First-principles data

Within vdW-DF-cx, Heusler Co2TiSi is found to have a spin moment of Co of 0.99 μB and a spin moment of Ti of 0.01 μB. Ca4GdO(BO3)3 (Cm, monoclinic) was studied in AM05, where its theoretical least direct gap equals 3.31 eV. Experiment gives Tl3VS4 (I-43m) an optical gap of 1.8 eV (optical transmittance edge). Tl3VS4 (I-43m) (on the r2SCAN+rVV10 structure) was studied in GLLB-SC, where its theoretical least direct gap equals 2.91 eV. Measurements on BiSI (Pnma) find a smallest direct gap of 1.63 eV (room-temperature photoluminescence peak). Within HLE17, demicheleite-(I) (BiSI) (structure relaxed with r2SCAN+rVV10) is found to have a theoretical least direct gap of 2.25 eV. Within r2SCAN+D4, chalcopyrite LiInTe2 is found to have a formation energy of -0.77 eV/atom. In the lab, Na2In2GeS6 (Cc) shows a band gap of 3.17 eV (powder, 298 K, UV-vis diffuse reflectance). Within G0W0 from HSE06, Na2In2GeS6 (Cc, monoclinic) (structure relaxed with r2SCAN+rVV10) is found to have a theoretical least direct gap of 4.22 eV. In experiments on TaC (Fm-3m), the shear modulus is 216 GPa (room-temperature experiment of Brown et al. 1966), the Young's modulus is 560 GPa, the Poisson's ratio is 0.24 (face centered cubic), the C11 is 595 GPa (B1, single crystal, ultrasonics) and the C12 is 150 GPa (B1, single crystal, neutron data). rock-salt TaC (Fm-3m) was studied in B3LYP, where its isotropic shear modulus equals 222 GPa, its isotropic Young's modulus equals 543 GPa, its isotropic Poisson's ratio equals 0.225, its elastic constant C11 equals 688 GPa, its elastic constant C12 equals 149 GPa and its elastic constant C13 equals 149 GPa. As measured, CrC6O6 (Pnma) has a = 11.769, b = 11.092, c = 6.332 Å (diffraction, on the paper's own axes). CrC6O6 (Pnma, orthorhombic) was studied in rev-vdW-DF2, where its lattice constant a equals 11.542 Å, its lattice constant b equals 10.935 Å and its lattice constant c equals 6.215 Å. Measurements on TmZn (Pm-3m) find a C44 of 52.2 GPa (300 K). TmZn (Pm-3m) was studied in AM05, where its elastic constant C33 equals 100 GPa, its elastic constant C44 equals 52.3 GPa and its elastic constant C66 equals 52.3 GPa. KV2O4(IO3)3 (Ima2, orthorhombic) was studied in r2SCAN, corrected for spin-orbit coupling, where its formation energy equals -1.25 eV/atom. In experiments on CuMnO2 (C2/m), a = 5.592, b = 2.883, c = 5.892 Å (on the paper's own axes). crednerite CuMnO2 was studied in B3LYP, where its lattice constant a equals 5.816 Å, its lattice constant b equals 2.897 Å, its lattice constant c equals 5.923 Å and its cell angle β equals 104.47 degrees. Measurements on AgSbO3 (Fd-3m) find a volume of 13.44 Å³/atom (298 K, diffraction). Within vdW-DF3-opt2, defect pyrochlore AgSbO3 is found to have a volume of 13.8 Å³/atom. Measurements on Ba3NiTa2O9 (P-3m1) find a static permittivity of 23 (perovskite, ceramic, microwave, about 7 GHz). Ba3NiTa2O9 (P-3m1, trigonal) was studied in GGA-PBE, where its static dielectric constant equals 31.9. Within r2SCAN, corrected for spin-orbit coupling, Sm2Mn3Sb4S12 (C2/m, monoclinic) is found to have a formation energy of -1.02 eV/atom. Ni3TeO6 (R3, rhombohedral) was studied in B3LYP (remark: in its own antiferromagnetic order), where its magnetic moment equals 0.00 μB/atom. bütschliite K2Ca(CO3)2 was studied in HSEsol, where its elastic constant C33 equals 54.0 GPa, its elastic constant C44 equals 14.8 GPa and its elastic constant C66 equals 43.9 GPa. Experiment gives CuCl (F-43m) a bulk modulus of 38.1 GPa (powder, high-pressure neutron diffraction). zinc-blende CuCl was studied in HSE, where its bulk modulus equals 46 GPa. marcasite-type RuAs2 (Pnnm, orthorhombic) (with r2SCAN cell and atomic positions) was studied in LC-ωPBE, where its theoretical least direct gap equals 5.76 eV. CoPt3 (Pm-3m) was studied in r2SCAN, corrected for spin-orbit coupling, where its formation energy equals -0.12 eV/atom. In experiments on C (Fd-3m), the zone-centre LO phonon is 39.9 THz, or 1330 cm⁻¹ (diamond, 300 K, TO and LO degenerate at zone centre, Raman spectroscopy). cubic diamond (C) was studied in PET-MAD, harmonic, on a structure that the potential relaxed and DFT didn't (remark: the same as without the splitting, since it has no polar mode), where its highest phonon at Γ with LO-TO splitting equals 1262 cm⁻¹. Within HSE06 with spin-orbit coupling, CdSb (Pbca, orthorhombic) (structure relaxed with r2SCAN+rVV10) is found to have a theoretical least direct gap of 0.78 eV. As measured, KCN (cubic, Fm-3m) has a bulk modulus of 14.3 GPa (single crystal, 298 K, derived from single-crystal elastic constants). KCN (Pmmn, orthorhombic) was studied in GGA-PBE, where its bulk modulus equals 15 GPa. montebrasite (LiAl(PO4)(OH)) was studied in PBE+D3, where its formation energy equals -2.40 eV/atom. Within revPBE, K2SO4 (Pnma, orthorhombic) is found to have a highest phonon at Γ with LO-TO splitting of 1120 cm⁻¹. Within LDA, B2 ZrIr is found to have a formation energy of -0.77 eV/atom. Within rVV10, cubic EuF2 (remark: without LO-TO splitting) is found to have a highest zone-center phonon of 279 cm-1. Experimentally, PbWO4 (I41/a) has a bulk modulus of 66 GPa (powder, equation of state fitted to measured pressure-volume data). scheelite-type PbWO4 was studied in LAK, where its bulk modulus equals 78 GPa. Experiment gives EuO (Fm-3m) an ordered moment of 6.9 μB (rock salt, for Eu). Within rev-vdW-DF2, EuO (Fm-3m, cubic) is found to have a spin moment of Eu of 6.55 μB. In the lab, SnSe (Pnma) shows an electronic permittivity of 18 (single crystal, along b, 295 K, far-infrared reflectance). Within LDA, orthorhombic SnSe (Pnma, orthorhombic) is found to have an electronic permittivity of 26.0. Measurements on Mg3Bi2 (P-3m1) find a = 4.64, c = 7.4 Å. Within SCAN, trigonal Mg3Bi2 is found to have a lattice constant a of 4.659 Å and a lattice constant c of 7.346 Å. Within BEEF-vdW, C15 ZrV2 (Fd-3m) is found to have a spin moment of V of 0.00 μB. As measured, RbCu2VS4 (Ama2) has a volume of 22.71 Å³/atom (293 K, diffraction). RbCu2VS4 (Ama2) was studied in BLYP, where its volume equals 26.0 Å³/atom.